Calculated properties

crystal, symmetry, system, functional, remark, result, experiment
monoclinic C4H10Cl2N6O4Zn, P21/c, under 4 GPa, r2SCAN, -, εs 5.6, -
rhombohedral Hf2PtTe6, R-3, -, SCAN, doubtful: it includes the strain energy of another functional's geometry, enthalpy of formation -0.67 eV/atom, -
Ga4NAs3, Cm, at 5 GPa, r2SCAN, -, largest As–ligand distance in the first coordination shell 2.500 Å; relative volume variation -5.069 %, -
monoclinic GaAs5, Cc, under 2 GPa, rev-vdW-DF2, -, mean density of states in a window of roughly ±0.4 eV centred on EF 0.324 states/eV per atom, -
L12 TiPd3, Pm-3m, -, HSE06, -, V/N 14.7 Å³/atom, volume = 13.94 Å³/atom (diffraction)
tetragonal Hf2Pt2Co2ZnGa, P-4m2, under 3 GPa, vdW-DF2, -, net magnetization 0.27 μ_B/atom, -
monoclinic Zr4TiO5, C2/m, -, BLYP, -, mean density of states in a window of roughly ±0.2 eV centred on EF 0.276 states/eV per atom, -
monoclinic C14H24Si2, C2/m, under 1.5 GPa, PBEsol, -, theoretical smallest direct gap 4.518 eV, -
tetragonal TiNi, P4/nmm, -, PBEsol, -, mean density of states in a window of roughly ±0.2 eV centred on EF 1.234 states/eV per atom; mean Fermi speed 2.208 10⁵ m/s, -
monoclinic Ge3STe2, Cm, -, HSE06, doubtful, harmonic average of the effective mass of holes over crystal directions 0.226 m_e, -
triclinic BeAu2SiTeSe3, P1, -, PBEsol, -, electron band mass 0.14 m_e, -
wurtzite AlN, P63mc, +2.25% shear strain between [11-20] and [1-100], HSE06+BSE, -, real part of the complex refractive index at 589 nm with excitonic effects 2.211, unstrained AlN (P63mc): refractive index = 2.1 (infrared)